Simulation summary

An iron atom occupying a gallium lattice site (site 3 of 5) in Ga₇BAs₄Sb₄ (Amm2) (1 of 14 replaced) was studied in HSE06 (remark: doubtful: the moment doesn't fit the electron count, so bands are partly filled on this k-mesh), where its computed widest gap near the Fermi level equals 0.573 eV, its computed gap between filled and empty levels equals 0.000 eV, its net spin moment of the cell equals 3.251 μB and its largest spin moment on one atom equals 3.355 μB. A selenium atom occupying an oxygen lattice site (site 1 of 4) in strontium orthogermanate (Sr₂GeO₄) (P2₁/c) (1 of 16 replaced) was studied in AM05, where its computed widest gap near the Fermi level equals 3.166 eV and its computed gap between filled and empty levels equals 3.166 eV. Within DD-RSH-CAM, a neutral missing strontium atom (site 1 of 2) in Sr₂TlInI₆ (R3) (30-atom supercell) is found to have a computed widest gap near the Fermi level of 2.781 eV and a computed gap between filled and empty levels of 2.781 eV. A bismuth atom occupying a silicon lattice site (site 2 of 2) in ScSi₂NbO₈ (I4̄) (1 of 4 replaced) was studied in r²SCAN, where its computed widest gap near the Fermi level equals 2.176 eV and its computed gap between filled and empty levels equals 0.054 eV. Within HSE06@PBE, pyrite-type MgSe₂ is found to have a computed widest gap near the Fermi level of 2.591 eV and a computed gap between filled and empty levels of 2.591 eV. A neutral interstitial lithium atom in Na₂Te₃Mo₃O₁₆ (C2) (24-atom supercell) was studied in DD-RSH-CAM (remark: doubtful), where its computed widest gap near the Fermi level equals 2.415 eV. Experimentally, undoped Na2Te3Mo3O16 (C2) has a band gap of 2.95 eV. Within r²SCAN, a neutral Ge vacancy in CdZnGeO4 (I212121) (28-atom cell) is found to have a computed widest gap near the Fermi level of 0.761 eV and a computed gap between filled and empty levels of 0.761 eV. Within PBEsol+SOC, CuSiO3 (Pmma) (remark: not the ground state; doubtful) is found to have a computed widest gap near the Fermi level of 1.607 eV. Experiment gives CuSiO3 (dehydrated dioptase, R-3) a band gap of 3.52 eV (powder, 300 K, UV-VIS reflectance). Within HSE06, a lead atom occupying a magnesium lattice site in ilmenite-type magnesium metagermanate (R3̄) (1 of 8 replaced) is found to have a computed widest gap near the Fermi level of 3.583 eV and a computed gap between filled and empty levels of 3.583 eV. Experimentally, undoped MgGeO3 (Pbca) has an optical gap of 5.68 eV (polycrystal, 295 K, diffuse reflectance). Within PBEsol, a neutral missing potassium atom in KScSeTe (R3m) (28-atom supercell) is found to have a computed widest gap near the Fermi level of 0.770 eV and a computed gap between filled and empty levels of 0.000 eV. Within HSE06, Si substituting for Sb in SrAuSbTe3 (P21/m) (1 in 4) is found to have a computed widest gap near the Fermi level of 0.939 eV and a computed gap between filled and empty levels of 0.000 eV. β-zinc molybdate was studied in LDA, where its computed widest gap near the Fermi level equals 2.120 eV and its computed gap between filled and empty levels equals 2.120 eV. As measured, ZnMoO4 (P2/c) has a band gap of 3.17 eV (powder, diffuse reflectance). LuSb₂O₄Cl (P4/mmm) was studied in LDA, where its computed widest gap near the Fermi level equals 0.756 eV and its computed gap between filled and empty levels equals 0.756 eV. A hafnium atom occupying a strontium lattice site (9-fold site) in n = 2 Ruddlesden–Popper Sr₃Ti₂O₇ (Hf doping level: 16.7%) was studied in HSE06 (remark: doubtful: the moment doesn't fit the electron count, so bands are partly filled on this k-mesh), where its computed widest gap near the Fermi level equals 3.679 eV, its computed gap between filled and empty levels equals 0.000 eV, its net spin moment of the cell equals 1 μB and its largest spin moment on one atom equals 0.366 μB. Measurements on undoped Sr3Ti2O7 (layered perovskite, I4/mmm) find a band gap of 3.2 eV. Within HSE06, CsCaP (P4/nmm) is found to have a computed widest gap near the Fermi level of 2.388 eV and a computed gap between filled and empty levels of 2.388 eV. Within HSE06, a neutral missing magnesium atom in MgCdZn₂O₄ (P4̄2m) (32-atom supercell) is found to have a computed widest gap near the Fermi level of 1.622 eV, a computed gap between filled and empty levels of 0.426 eV, a net spin moment of the cell of 2 μB and a largest spin moment on one atom of 0.409 μB. Within HSE06, a neutral missing oxygen atom (site 1 of 4) in TiSi₃O₈ (P3) (36-atom supercell) is found to have a computed widest gap near the Fermi level of 5.472 eV and a computed gap between filled and empty levels of 5.472 eV. Br substituting for Cl (site 2 of 2) in Fr2AsCl5 (I4mm) (1 in 20) was studied in r²SCANh, where its computed widest gap near the Fermi level equals 4.088 eV and its computed gap between filled and empty levels equals 4.088 eV. A gold atom occupying a tungsten lattice site in Ba₂WO₅ (Pnma) (1 of 4 replaced) was studied in r²SCAN+D3(BJ), where its computed widest gap near the Fermi level equals 1.957 eV and its computed gap between filled and empty levels equals 0.000 eV. As measured, undoped Ba2WO5 (Pnma) has a band gap of 3.9 eV (powder, UV-vis diffuse reflectance). Within HSE06, neutral mercury on the lead site in PbHgZn₂Te₄ (Pmm2) (32-atom supercell) is found to have a computed widest gap near the Fermi level of 1.194 eV and a computed gap between filled and empty levels of 1.194 eV. BeCdSn₂As₄ (I4̄) was studied in HSE06, where its computed widest gap near the Fermi level equals 0.817 eV and its computed gap between filled and empty levels equals 0.817 eV. Ga substituting for Pb (site 1 of 3) in Pb3Sn2Se4Te (Cm) (1 in 9) was studied in HLE17 (remark: doubtful: the cells may differ in a second way, such as a distortion that only some of them made, so their differences needn't come from the stated change), where its computed widest gap near the Fermi level equals 0.684 eV. CaAlB₃O₇ (Cmme) was studied in DSH, where its computed widest gap near the Fermi level equals 9.351 eV and its computed gap between filled and empty levels equals 9.351 eV. Within HSE06, Tl₃TiOF₅ (P1) is found to have a computed widest gap near the Fermi level of 4.783 eV and a computed gap between filled and empty levels of 4.783 eV. Within HSE06, a neutral O vacancy (site 2 of 4) in Mg3Zn4O7 (C2) (28-atom cell) is found to have a computed widest gap near the Fermi level of 3.159 eV and a computed gap between filled and empty levels of 3.159 eV. A neutral missing cadmium atom (site 4 of 4) in MgCd₂S₃ (Cm) (36-atom supercell) was studied in optPBE-vdW (remark: doubtful: the moment doesn't fit the electron count, so bands are partly filled on this k-mesh), where its computed widest gap near the Fermi level equals 1.713 eV and its computed gap between filled and empty levels equals 0.000 eV. An indium atom occupying a tin lattice site (site 1 of 2) in CdSnO₂ (P2₁/m) (1 of 8 replaced) was studied in HSE06+D3(BJ), where its computed widest gap near the Fermi level equals 0.748 eV, its computed gap between filled and empty levels equals 0.748 eV, its net spin moment of the cell equals 1 μB and its largest spin moment on one atom equals 0.074 μB. Re substituting for Ge in Ag2GeS3 (Cmc21) (25% Re) was studied in HISS, where its computed widest gap near the Fermi level equals 1.671 eV, its computed gap between filled and empty levels equals 1.671 eV, its net spin moment of the cell equals 1 μB and its largest spin moment on one atom equals 0.565 μB. When undoped Ag2GeS3 (Cmc21) is measured, the band gap is 2.04 eV (powder, UV-vis diffuse reflectance). Within r²SCAN0, Al₈PAs₅Sb₂ (Pm) is found to have a computed widest gap near the Fermi level of 2.394 eV and a computed gap between filled and empty levels of 2.394 eV. Within PBEsol, a beryllium atom occupying an antimony lattice site (site 2 of 3) in SbTe (P3̄m1) (1 of 18 replaced) is found to have a computed widest gap near the Fermi level of 0.220 eV and a computed gap between filled and empty levels of 0.000 eV. Within HISS, neutral interstitial bismuth in FeBi₂F₈ (C2/m) (33-atom supercell) (remark: doubtful) is found to have a computed widest gap near the Fermi level of 1.372 eV. lead(II) sulfide (PbS) (P2₁/m) was studied in HSE06, where its computed widest gap near the Fermi level equals 1.399 eV and its computed gap between filled and empty levels equals 1.399 eV. Experiment gives PbS (NaCl type, Fm-3m) a band gap of 0.42 eV (300 K, direct).